- B2 FeAl, (110) slab, 4.0-Å-thick slab: LDA total magnetic moment per atom 0.9 Bohr magnetons per atom
- NaLiBa₅CaN₂ (Amm2): PET-OMAD-S (machine-learned potential) highest zone-center phonon frequency of the computed cell 421.7 cm⁻¹, energy relative to the composition-weighted average of NaLiBa₆N₂ and NaLiCa₆N₂ in their P6̄m2 forms 8.465 meV/atom
- Al3In9S14 (Pm): PET-OMat-S (machine-learned potential) Hill-averaged shear modulus G_H 15.33 GPa, Young's modulus (Voigt–Reuss–Hill average) 39.65 GPa, highest zone-center phonon frequency of the computed cell 356.8 cm⁻¹
- Rb₄FeSbCl₁₂ (P4/mmm), neutral Sbᵢ center, 36-atom supercell, referenced to the pure elements: PET-OMat-S (machine-learned potential) E_f -1.4 eV
- Sb2Se3 (Pnma), sheet, 3 layers: PBE+D3(BJ) E_vac − E_CBM 4.2 eV; vs expt.: Sb2Se3 (Pnma): electron affinity 4.15 eV
- BaSrCl4 (P4/mmm), (101) surface, 12.3 Å film: PBE calculated bandgap 5.2 eV
- ordered Mo₀.₂₅W₀.₇₅S₂ (R3m), sheet, layer number N = 1: r2SCAN+D3(BJ) average electron effective mass 0.35 mₑ
- Pt2Ni3, (100) film, about 8 Å thick ({211} on the underlying cubic axes), with Pd for the outermost Pt: PBEsol density of states N(E) averaged over approximately E_F ± 0.2 eV 1.668 states/eV per atom, spin polarisation in the vicinity of the Fermi level -75.62 %, largest atomic spin magnetic moment 0.891 μB
- TiMo₃N₄ (P3̄m1), B_{N} center (next to 3 Mo and 3 Ti), biaxial ε_∥ = +2% on (0001), 25% B: PBEsol+SOC density of states N(E) averaged over approximately E_F ± 0.4 eV 0.440 states/eV per atom
- rutile CoF₂, Al_{Co} center, -1.6% (001) epitaxial strain, dopant fraction 1/8: r2SCAN total spin magnetic moment of the cell 20 μB, largest atomic spin magnetic moment 2.563 μB
- SnGeSi14 (P-42m), neutral Si vacancy (site 2 of 5), 32-atom cell, from the pure elements: PET-OMat-S (machine-learned potential) E_f 3.0 eV
- wurtzite BN, (112̄0) slab, 7.7-Å-thick slab: PBEsol calculated E_g^dir 4.140 eV; vs expt.: BN (hexagonal (layered), P63/mmc): smallest direct gap 6.42 eV (film, 300 K, photocurrent excitation spectroscopy)